Calculated properties

We ran DFT (r2SCAN) on Ta2Nb6O(001) surface [I4/mmm] and found that its work function Φ is 3.35 eV. When Ti4N3 [I4/mmm] is calculated with r2SCAN with the coupling to phonons, the linear specific heat coefficient at the r2SCAN level is 14.13 mJ/(mol K²). When BaAg2Se2(010) surface [Pnma] is calculated with r2SCAN+rVV10, the surface energy is 0.64 J/m2. When CsNb2O6 [Fd-3m] is calculated with DFT (r2SCAN), the RMS Fermi velocity vF,rms is 1.45 10⁵ m/s, the unscreened plasma frequency along a is 1.31 eV, the Drude plasma frequency for E ∥ b is 1.31 eV and the plasma frequency ωp along c is 1.31 eV. When In2Al3Sb5 [C2221] is calculated with r2SCAN+rVV10, the E_form is -0.22 eV atom⁻¹. When CsBaAsSe4 [Pnma] is calculated with r2SCAN+rVV10, the bulk modulus is 17 GPa. We ran DFT (r2SCAN) on the (10-10) surface of Cs2HfF6 [P-3m1] and found that its surface energy is 0.20 J/m2. When WO3(20-21) surface [P6_3/m] is calculated with r2SCAN+U, the surface energy is 0.29 J/m2. When KMgAlP2 [P3m1] (temperature: 300) is calculated with Boltzmann equation in r2SCAN, the orientation-averaged phonon thermal conductivity at room temperature from r²SCAN Boltzmann transport calculations is 5.93 W/mK, the lowest directional κL at room temperature (r2SCAN) is 2.52 W/mK, the κL,max/κL,min (r2SCAN, 300 K) is 3, the average frequency-normalised phonon broadening at room temperature at the r2SCAN level is 1.2 % and the wave-like tunneling fraction of the lattice thermal conductivity at room temperature from the Boltzmann transport equation with r2SCAN is 1.54 %. When Ba2Mg4BiSb3 [P-3m1] is calculated with hybrid DFT (HSE06), the theoretical minimum direct band gap is 1.28 eV. We ran Boltzmann equation in r2SCAN+U, with Ti's mass set to 183.8 on TiW3O8 [Pm] (temperature: 300, grain: 50, mass of: Ti, mass: 183.8) and found that its off-diagonal fraction of the phonon thermal conductivity at room temperature in an r2SCAN+U BTE calculation with the mass of one atomic species changed is 5.60 %, its proportion of heat-carrying phonon scattering caused by 4-phonon interactions at room temperature (Peierls-Boltzmann equation, r2SCAN with a Hubbard U correction, one element assigned a different mass) is 6.2 %, its Λ50 at room temperature (phonon BTE, r2SCAN+U, mass of one element changed) is 115.1 nm, its a-axis lattice thermal conductivity at room temperature (BTE, r2SCAN+U, atomic mass of one element modified) is 6.77 W/mK, its b-axis lattice thermal conductivity κl at room temperature from Boltzmann transport theory in r2SCAN+U, with one element assigned a different mass is 7.35 W/mK and its κL along c at room temperature (r2SCAN+U BTE, modified mass for one element) is 6.01 W/mK. When the (131) surface of Sc3O4 [Cmmm] is calculated with DFT (r2SCAN), the work function Φ is 3.29 eV. We ran DFT-PBEsol on La4In3 [R-3] and found that its shear modulus is 18 GPa and its elastic modulus (E) is 48 GPa. We ran strained cells' levels (r2SCAN, without spin-orbit coupling) on Li3ScTi4Co2Ni3Ge5 [C2] (temperature: 600, bands: hse06, carriers: holes, doping: 21) and found that its deformation potential constant for holes is 1.3 eV. We ran r2SCAN+D4 on AuSbTe4 [P-3m1] and found that its E_form is -0.05 eV atom⁻¹. We ran DFT (r2SCAN) on Ga2O3 [Cmc21] (remark: without LO-TO splitting) and found that its maximum zone-center phonon frequency (no LO-TO splitting) is 887 1/cm. Experiment gives Ga2O3 (C2/m) a highest zone-centre phonon of 767 cm⁻¹ (at room temperature, by Raman scattering, on a single crystal).